C3H9Cl4SSb (C2/c): calculated and measured properties

### Volume
| source | value | notes |
|---|---|---|
| r2SCAN+rVV10 | 14.24 Å³/atom | calculated |
| lab | 14.96 Å³/atom | 293 K, diffraction |